DFT results

crystal & space group & case & method & remark & result & experimental value \\
\hline
MgZnO2 & No. 156 & ε_[0001] = +4.5%, uniaxial & HSE06@PBE & - & theoretical direct band gap 3.438 eV & MgZnO2 (alloy, P63mc): band gap = 4.5 eV (film) \\
GaAlN2 & No. 156 & (11-20)-plane biaxial strain: -1% & PBEsol & - & direction-averaged hole mass mh (harmonic mean) 0.701 m0; GH 112.0 GPa; VRH Young's modulus 284.5 GPa; strain energy per atom 2.864 meV atom⁻¹; direction-averaged in-plane stress σip (positive for tension) -3.964 GPa & - \\
cubic perovskite CsCaF3 & Pm-3m & at 6 GPa & PBEsol & - & mean atomic volume 16.6 Å³ per atom & - \\
boron nitride (BN) & No. 194 & - & HSE06@PBE & - & theoretical E_gap 2.63 eV & BN (hexagonal, P63/mmc): band gap = 5.95 eV (single crystal, direct) \\
hcp lanthanum & - & - & r2SCAN & - & density of states within about 0.2 eV of the Fermi energy 1.896 states/eV per atom; average Fermi velocity 3.570 10⁵ m/s; directionally averaged bare plasma frequency 4.912 eV; intraband plasma energy for polarisation parallel to the basal plane 4.584 eV; Drude plasma energy ħω_p along the c axis 5.509 eV; directionally averaged resistivity–mean free path product 9.455 10⁻¹⁶ Ω m² & - \\
TiGe & No. 194 & - & r2SCAN & doubtful & average Fermi velocity 2.903 10⁵ m/s & - \\
boron phosphide (BP) & No. 225 & - & PBEsol & - & density of states within about 0.2 eV of the Fermi energy 0.375 states/eV per atom; average Fermi velocity 10.92 10⁵ m/s; energy relative to wurtzite 973.4 meV atom⁻¹ & - \\
D022 TaGa3 & - & (001)-plane biaxial strain: +1.2% & PBE & doubtful & average Fermi velocity 3.659 10⁵ m/s & - \\
BeTe & F-43m & -0.8% biaxial strain in the (001) plane & PBEsol on HSE06 bands with spin–orbit coupling & - & electron mobility averaged over all directions at 300 K 502.9 cm²/Vs; mean electron mobility in the plane of strain at 300 K 408.5 cm²/Vs; electron mobility perpendicular to the strained plane at 300 K 691.7 cm²/Vs; direction-averaged hole drift mobility at 300 K 795.0 cm²/Vs; average hole mobility in the strained plane at 300 K 821.4 cm²/Vs; hole mobility perpendicular to the strained plane at 300 K 742.1 cm²/Vs & unstrained BeTe (zincblende, F-43m): hole mobility = 20 cm²/(V s) (298 K) \\
sodium oxide (Na2O) & No. 225 & - & WC & - & mean atomic volume 14.4 Å³ per atom & volume = 14.25 Å³/atom (diffraction) \\
ScInN2 & No. 123 & - & GW (G₀W₀@PBE) & - & theoretical E_gap 1.18 eV & - \\
zinc-blende ZnSe & F-43m & - & PBEsol & - & GH 28.72 GPa; VRH Young's modulus 75.23 GPa; C11 89.61 GPa; C12 54.05 GPa; C44 39.61 GPa & shear modulus = 29.1 GPa, Young's modulus = 70.97 GPa, C11 = 81 GPa (cubic, 293 K), C12 = 50.2 GPa (cubic, single crystal, 298 K), C44 = 40.7 GPa (cubic, single crystal, 298 K) \\
L12 AgPt3 & - & - & LAK & doubtful & enthalpy of mixing ΔH_mix with respect to pure Fm-3m platinum and Fm-3m silver -6.106 meV atom⁻¹ & - \\
rock-salt titanium carbide & No. 225 & - & GFN1-xTB (tight binding) & - & mean atomic volume 9.8 Å³ per atom & volume = 10.13 Å³/atom (diffraction) \\
W2AgPt & No. 25 & - & PBEsol & - & calculated density 18.08 g/cm3; avg. NN distance rNN 2.726 Å; cell length a 2.726 Å; cell parameter along the b axis 4.520 Å; unit-cell parameter c 5.000 Å; mean distance d_avg of the 12 nearest atoms from the Ag site 2.798 Å & - \\
MgCdS2 & P3m1 & - & PBEsol & - & GH 17.15 GPa; VRH Young's modulus 46.94 GPa; C11 84.45 GPa; C12 51.17 GPa; C13 43.93 GPa & - \\
AlBN2 & No. 115 & - & optB88-vdW & - & mean atomic volume 8.2 Å³ per atom & - \\
AgAl3 & I4/mmm & on the lattice of CuAl3 & PBE & - & density of states within about 0.2 eV of the Fermi energy 0.320 states/eV per atom; average Fermi velocity 13.06 10⁵ m/s & - \\
B3 beryllium selenide & - & - & PBEsol & - & Poisson's ratio (Voigt–Reuss–Hill average) 0.226; aggregate compressional wave velocity VP 5.932 km s⁻¹; transverse elastic wave velocity in the polycrystal 3.531 km s⁻¹; Debye characteristic temperature from elastic data 454.3 K & - \\
Li4Cl3F & No. 221 & - & LAK & doubtful: the cell and its end members may not have kept one structure & formation energy referenced to the Fm-3m phases of LiCl and LiF 125.2 meV atom⁻¹ & - \\
Pb2MgS2Se & No. 164 & - & PBEsol & - & calculated density 6.773 g/cm3; avg. NN distance rNN 2.831 Å; cell length a 4.036 Å; unit-cell parameter c 10.11 Å; mean distance d_avg of the 6 nearest atoms from the Mg site 2.693 Å & - \\
zinc-blende GaAs & F-43m & +1.5% shear strain between [110] and [001] & mBJ & - & CBM effective mass 0.08 m0 & unstrained GaAs (zincblende, F-43m): electron mass = 0.066 m_e (300 K) \\
NaTl-type LiZn & No. 227 & shear strain of +5.4% between the [001] and [110] directions & PET-MAD-S 1.6 (machine-learned potential) & - & strain energy per atom 5.443 meV atom⁻¹; τ_shear 2.263 GPa & - \\
hcp Mg & P63/mmc & +1.5% biaxial strain in the (0001) plane, other dimensions held & PBEsol & - & lowest ω_opt(Γ) (< 0 if imaginary) 127.1 cm⁻¹; ρab (phonon-limited, 300 K) 4.284 μΩ-cm; ρc (phonon-limited, 300 K) 3.819 μΩ-cm; dimensionless electron–phonon coupling λel-ph 0.263; mean free path of electrons at 300 K 24.34 nm & unstrained Mg (P63/mmc): resistivity = 3.94 μΩ cm (single crystal, along c, 300 K), electron–phonon coupling constant = 0.28 (point-contact (transport-like) lambda, free-electron model, point-contact spectroscopy); unstrained Mg (hcp, P63/mmc): resistivity = 4.48 μΩ cm (in the basal plane, 298 K) \\
MgGeN2 & P3m1 & -1.5% biaxial strain in the (0001) plane & HSE06 & - & theoretical E_gap 1.60 eV & MgGeN2 (Pna21): band gap = 4.28 eV (film, optical transmittance) \\
NaTlO2 & R-3m & - & PBE0@PBE & - & theoretical direct band gap 2.554 eV & - \\
AgLi & No. 141 & - & PBE & - & mean atomic volume 16.4 Å³ per atom & AgLi (Pm-3m): volume = 15.90 Å³/atom (diffraction) \\
B1 barium telluride & - & - & r2SCAN+D3(BJ) & - & mean atomic volume 43.3 Å³ per atom & volume = 42.62 Å³/atom (diffraction) \\
antifluorite magnesium stannide & No. 225 & - & PBEsol & - & bulk modulus 44 GPa & bulk modulus = 41.66 GPa (298 K, adiabatic) \\
CoNiSn2 & P4/mmm & - & PBEsol & - & lowest ω_opt(Γ) (< 0 if imaginary) 65.68 cm⁻¹ & - \\
CsCl-type RuGa & - & - & r2SCAN & - & mean atomic volume 13.5 Å³ per atom & volume = 13.64 Å³/atom (diffraction) \\
LaScO3 & P-6m2 & - & HSEsol & - & theoretical E_gap 2.84 eV & LaScO3 (Pnma): band gap = 6.0 eV (onset of optical conductivity) \\